Calculated properties

Measurements on PVO4 (Cmcm) find a volume of 10.65 Å³/atom (diffraction). GGA-PBEsol predicts that PVO4 [I41/amd] has a V/N of 10 Å3/atom.
r²SCAN predicts that NaLi2InP2 [P-3m1] has a V/N of 18 Å3/atom.
HISS gives the Mo-Zn compound MoZn4 [Im-3m] a magnetic moment of 0.8 μB per atom.
GGA-PBEsol predicts that MgZn4Se3Te2 [Cm] ((001) in-plane biaxial strain of +1%) has an E(ε) − E(0) of 1.228 meV/atom and a ⟨σ∥⟩ (tension positive) of 0.772 GPa.
rVV10 gives YSeI [Pmmn] ((001) in-plane biaxial strain of -3%) a V/N of 35 Å3/atom.
GGA-PBEsol predicts that ordered Al0.5Ga0.5 [Cm] has a theoretical E_gap of 0.0 eV.
GGA-PBEsol gives the indium gallium aluminum phosphide InGaAl3P5 [R3m] a wavenumber of the lowest-lying optical phonon at the Brillouin zone centre (negative if imaginary) of 50.20 cm⁻¹.
GGA-PBEsol gives Mg4RhCd [P4/mmm] a density of electronic states g(E) within roughly 0.2 eV on either side of the Fermi level of 0.358 states/eV per atom.
r2SCAN+D4 predicts that In3Al2N2P3 [R3m] has a V/N of 19 Å3/atom.
MN15-L predicts that RbLi2As [R-3m] has a harmonic average of the effective mass of holes over crystal directions of 0.447 m_e.
RPA@r2SCAN predicts that the Ta-V-Pd compound TaV3Pd4 [I4mm] has a formation energy referenced to the P4/nmm phases of TaPd and VPd of -11.29 meV/atom.
DFT-LDA predicts that the Pt-Cu-Ga compound Pt2CuGa [Fm-3m] has a density of electronic states g(E) within roughly 0.2 eV on either side of the Fermi level of 0.463 states/eV per atom and a mean Fermi velocity ⟨vF⟩ of 6.298 10⁵ m/s.
SCAN predicts that the indium gallium telluride In2GaTe3 [P-3m1] ((0001) in-plane biaxial strain of -2%) has a theoretical E_gap of 0.0 eV.
HSEsol predicts that the Lu-Cu-In compound LuCuIn3 [I4mm] has a theoretical E_gap of 0.0 eV.
AM05 predicts that ditungsten boride [I4/mcm] ((110) in-plane biaxial strain of -0.75%) has a density of electronic states g(E) within roughly 0.2 eV on either side of the Fermi level of 0.574 states/eV per atom.
HLE17 predicts that TaNb5N6 [P-6m2] has a density of electronic states g(E) within roughly 0.4 eV on either side of the Fermi level of 0.226 states/eV per atom.
EAM (force field) predicts that CuAl2-type Ta2Ni [I4/mcm] (-2% biaxial strain in the (100) plane) (remark: without LO-TO splitting) has a top zone-centre optical mode of 320 cm⁻¹.
GGA-PBEsol predicts that the Ti-Nb-Cu-Al compound TiNbCuAl5 [P4/mmm] has a V/N of 15 Å3/atom.
r2SCAN+rVV10 gives the scandium copper selenide ScCuSe2 [C2/m] a theoretical E_gap of 1.0 eV.
HISS+SOC predicts that Ta4Cr3 [P6/mmm] has a B0 of 242 GPa.
r²SCAN predicts that Ga4AlP2As3 [R3m] ((0001) in-plane biaxial strain of +3%) has a wavenumber of the lowest-lying optical phonon at the Brillouin zone centre (negative if imaginary) of 49.14 cm⁻¹.
r2SCAN+rVV10 predicts that YMn2SiP [I4mm] has a magnetic moment of 0.8 μB per atom.
GGA-PBEsol predicts that the Ti-V-Ni-Pd compound Ti5VNiPd [Pmm2] ((100) in-plane biaxial strain of +1.5%) (remark: without LO-TO splitting) has a top zone-centre optical mode of 316 cm⁻¹.
GGA-PBEsol predicts that the zinc indium gallium oxide Zn2InGa3O8 [R-3m] has an average electron effective mass of 0.22 m_e.